With HSE06+BSE, we obtain for CCl$_3$F$_3$Si [C2/m, no. 12] a ground-state direct-exciton binding energy of 3.134 eV, an E$_{opt}$ (first bright exciton) of 5.202 eV and a BSE refractive index at 589 nm of 1.596.
Calculations on Au$_2$In$_2$Sb [P3m1, no. 156] (at 1 GPa) with BEEF-vdW yield a V/N of 25.9 A^3/atom.
Calculations on Ca$_3$AsBrCl$_2$ [P4/mmm, no. 123] with r2SCANh yield a calculated direct gap E$_g$,dir of 2.644 eV.
Calculations on AgSc$_4$AlSe$_8$ [P$\bar{4}$2m, no. 111] with PBEsol yield a K$_0$ of 24 GPa.
Calculations on Ga4AsBi3 [P-43m] with PET-MAD-S 1.6 (machine-learned potential) yield a lowest zone-centre optic mode frequency (negative when imaginary) of 46.15 cm⁻¹.
Calculations on tetragonal BaTiO$_3$ [P4mm, no. 99] (-1.2% uniaxial strain along [110]) with PBEsol yield a V/N of 12.6 A^3/atom. In the lab, unstrained BaTiO3 (P4mm) shows a volume of 12.86 Å³/atom (diffraction).
With LDA, we obtain for CaMn$_2$P$_2$ [I4/mmm, no. 139] (-0.5% biaxial strain in the (001) plane) a net magnetization of 0.38 μ_B/atom.
Calculations on TaSn$_2$S$_3$Te$_2$Se [Cm, no. 8] with r2SCAN+rVV10 (remark: doubtful) yield an electronic DOS in a window of about ±0.2 eV centered on the Fermi energy of 0.328 states/eV per atom.
Calculations on V$_2$NbCu$_3$ [P4/mmm, no. 123] with HSEsol yield a K$_0$ of 184 GPa.
With PBEsol, we obtain for CoNi$_3$Ge$_2$ [P4mm, no. 99] a calculated energy band gap of 0.00 eV.
Calculations on Sc$_2$FeTl$_4$Sn$_2$ [I4/mmm, no. 139] with LDA (remark: doubtful) yield a ΔE$_f$ of -0.09 eV atom⁻¹.
Calculations on Lu$_2$ScAlO$_6$ [C2/m, no. 12] with SCAN yield an average electron effective mass of 0.57 m_e.